{"compound": "Bi2S3", "system": "atomically thin sheet, in-plane strain: +2.4%, biaxial", "method": "PBE+D3", "conduction band minimum below the vacuum level [eV]": 5.6}
{"compound": "AgAlO2", "space_group": "P63/mmc", "system": "+4.5% (0001) biaxial strain", "method": "PBEsol", "wavenumber of the lowest-lying optical phonon at the Brillouin zone centre (negative if imaginary) [cm^-1]": 50.72, "relative permittivity ε_r (electronic contribution, averaged over directions)": 5.706, "directionally averaged long-wavelength refractive index": 2.389, "optical birefringence (extraordinary minus ordinary)": -0.163}
{"compound": "Cs4RhCuC4", "space_group": "P-3m1", "system": "+1.5% (11-20) biaxial strain", "method": "vdW-DF", "remark": "doubtful", "hole effective mass (harmonic mean over directions) [m₀]": 5.385}
{"compound": "zinc-blende InSb", "system": "uniaxially strained by +1% along [001], zero transverse strain", "method": "PBE", "strain energy [meV/atom]": 0.586, "uniaxial tensile stress (negative in compression) [GPa]": 0.524}
{"compound": "SnZnS2", "space_group": "R3m", "system": "-2.4% (0001) biaxial strain", "method": "rev-vdW-DF2", "lattice parameter a [Å]": 3.742, "theoretical density [g/cm³]": 4.314, "mean NN distance [Å]": 2.416, "shortest S–neighbor distance in the first coordination shell [Å]": 2.237, "longest S–X distance (X = first-shell neighbor) [Å]": 2.595}
{"compound": "Al3GaN4", "space_group": "Pm-3m", "system": "at a pressure of 3 GPa", "method": "PET-OMat-S (machine-learned potential)", "remark": "without LO-TO splitting", "ω_max(Γ) [cm^-1]": 668}
{"compound": "zinc-blende GeC", "space_group": "F-43m", "system": "+3.6% uniaxial strain along [111], other dimensions held", "method": "PET-OMAD-S (machine-learned potential)", "strain energy [meV/atom]": 18.85, "uniaxial tensile stress (negative in compression) [GPa]": 13.62}
{"compound": "cubic perovskite SrZrO3", "method": "PBE", "calculated minimum vertical band gap [eV]": 3.605}
{"compound": "SbTaO4", "space_group": "Pmn21", "method": "PBEsol", "remark": "doubtful", "electron effective mass [m₀]": 1.91}
{"compound": "In3Ga4AlTe8", "space_group": "P3m1", "method": "PBE+D3(BJ)", "formation energy from the elements [eV/atom]": -0.3}
{"compound": "VNbO5", "space_group": "Pm", "method": "LDA", "remark": "doubtful: it includes the strain energy of another functional's geometry", "formation energy from the elements [eV/atom]": -2.7}
{"compound": "TiCo", "space_group": "Pm-3m", "system": "-1.5% (001) biaxial strain", "method": "LDA", "remark": "not the ground state", "mean carrier speed at the Fermi energy [10⁵ m/s]": 3.190, "max. atomic spin moment m_s [μ_B]": 0.000, "strain energy [meV/atom]": 2.502, "average in-plane stress (σ_xx + σ_yy)/2 (tensile > 0) [GPa]": -1.818}
{"compound": "InGaNAs", "space_group": "R3m", "system": "+1.5% axial strain in the [11-20] direction", "method": "PBEsol", "density of electronic states g(E) within roughly 0.2 eV on either side of the Fermi level [states/eV per atom]": 0.298, "strain energy [meV/atom]": 0.771, "uniaxial tensile stress (negative in compression) [GPa]": 0.724}
{"compound": "Sc2H3P3O9", "space_group": "P63/m", "system": "+2.4% biaxial strain in the (0001) plane", "method": "PBE", "remark": "without LO-TO splitting", "ω_max(Γ) [cm^-1]": 2418}
{"compound": "OsFe2Rh11C6", "space_group": "Cm", "method": "PBE", "calculated k-mesh bandgap (can be wider than the actual bandgap, values under 0.1 eV given as 0) [eV]": 0.00}
{"compound": "Ba3P", "space_group": "P63/mcm", "system": "at a pressure of 6 GPa", "method": "r2SCAN+SOC", "calculated band gap [eV]": 0.0}
{"compound": "PbZnSSe", "space_group": "P4/mmm", "system": "in the PbCdSSe lattice", "method": "rSCAN", "density of electronic states g(E) within roughly 0.2 eV on either side of the Fermi level [states/eV per atom]": 0.187, "mean carrier speed at the Fermi energy [10⁵ m/s]": 6.833}
{"compound": "SnSiO4", "space_group": "Cmmm", "system": "-0.75% (010) biaxial strain", "method": "PBEsol", "longest Sn–X distance (X = first-shell neighbor) [Å]": 2.082, "relative change in the (010) interplanar spacing [%]": 0.173}
{"compound": "Zr3Si3N8", "space_group": "R3", "method": "PET-OMat-S (machine-learned potential)", "shear modulus (VRH average) [GPa]": 73.13, "VRH Young's modulus [GPa]": 188.3, "elastic modulus C11 [GPa]": 212.1, "elastic modulus C12 [GPa]": 87.69, "elastic modulus C13 [GPa]": 104.5, "elastic modulus C33 [GPa]": 352.0}
{"compound": "AlPO4", "space_group": "I-4", "system": "+1% biaxial strain in the (001) plane", "method": "r2SCAN+D4", "relative permittivity ε_r (electronic contribution, averaged over directions)": 2.077, "directionally averaged long-wavelength refractive index": 1.441, "optical birefringence (extraordinary minus ordinary)": 0.001, "experiment": "unstrained AlPO4 (P3221): electronic permittivity = 2.35 (along c, optical value quoted from Weber's handbook); unstrained AlPO4 (berlinite, P3121): refractive index = 1.524 (at 589 nm)"}
{"compound": "In2AuCl3", "space_group": "P-3m1", "method": "PBE", "calculated band gap [eV]": 1.1}
{"compound": "LiSiNO", "space_group": "Pca21", "method": "PBE+D3(BJ)", "volume per atom [Å³/atom]": 10}
{"compound": "InCuO", "space_group": "Cmme", "system": "at a pressure of 3 GPa", "method": "r2SCAN+D3(BJ)", "calculated band gap [eV]": 0.0}
{"compound": "WV2", "space_group": "Fd-3m", "system": "in the TaV2 lattice", "method": "r²SCAN", "ν_H": 0.304, "isotropic aggregate V_P [km/s]": 5.417, "polycrystalline transverse sound velocity [km/s]": 2.876, "Debye temperature from elastic wave velocities [K]": 388.8}